When orthorhombic NbTe$_4$W (space group No. 38) is calculated with rVV10, the average volume per atom is 27.3 Å³/atom. When cubic La$_2$MgY (space group No. 225) is calculated with GGA-PBEsol, the average volume per atom is 31.3 Å³/atom. Measurements on K2TiCl6 (Fm-3m) find a volume of 26.08 Å³/atom (diffraction). When trigonal potassium hexachlorotitanate (space group No. 164) is calculated with DFT-LDA, the average volume per atom is 23.0 Å³/atom. When Ti3HfCN3 (space group P4mm) is calculated with MACE-MPA-0 (machine-learned potential), the average volume per atom is 10.4 Å³/atom. We ran optPBE-vdW on ZrIr2SSe5 (space group Cm) and found that its average volume per atom is 22.6 Å³/atom. We ran r²SCAN on monoclinic Ga$_2$In$_2$N$_2$PSb (space group No. 6) and found that its average volume per atom is 19.3 Å³/atom. When rhombohedral Ba$_3$MgO$_4$ (space group No. 167) is calculated with MACE-MPA-0 (machine-learned potential), the average volume per atom is 19.6 Å³/atom. We ran GGA-PBEsol on rhombohedral Cd$_4$S$_6$SeZn$_3$ (space group No. 160) (ε$_{biax}$ = +0.5% in the (0001) plane) and found that its average volume per atom is 22.8 Å³/atom. When orthorhombic Cr$_4$V$_3$W$_5$ (space group No. 44) is calculated with HSE, the average volume per atom is 13.6 Å³/atom. We ran r2SCAN+D3(BJ) on trigonal Cs$_2$La$_2$SSe$_3$ (space group No. 156) and found that its average volume per atom is 34.8 Å³/atom. When unstrained InY2 (P63/mmc) is measured, the volume is 28.26 Å³/atom (diffraction). We ran HSE on hexagonal InY$_2$ (space group No. 194) (+2.4% uniaxial deformation along [1-100]) and found that its average volume per atom is 28.7 Å³/atom. When Mg2SeI2 (space group P-3m1) is calculated with rev-vdW-DF2, the average volume per atom is 28.3 Å³/atom.